We ran r2SCAN+rVV10 on C12H8Cl2N2Pb in C2/c, #15 and found that its principal component of the electric field gradient at the chlorine site is -4.12 ×10²¹ V/m², its η of the EFG at Cl is 0.82, its Cl NQCC (absolute value) is 8.14 MHz and its highest NQR transition frequency for Cl is 4.50 MHz.
We ran r²SCAN on IrSn4 in I41/acd (remark: metallic, and in good metals electrons carry most of the heat) and found that its bulk/shear modulus ratio is 1.85, its vl is 3.86 km/s, its S-wave velocity VS is 2.16 km/s, its mean sound velocity vm is 2.41 km/s, its Debye temperature is 251 K and its glass limit of κ_lat is 0.56 W/(m·K). As measured, it has a Debye temperature of 256 K (from the low-temperature specific heat, on a single crystal).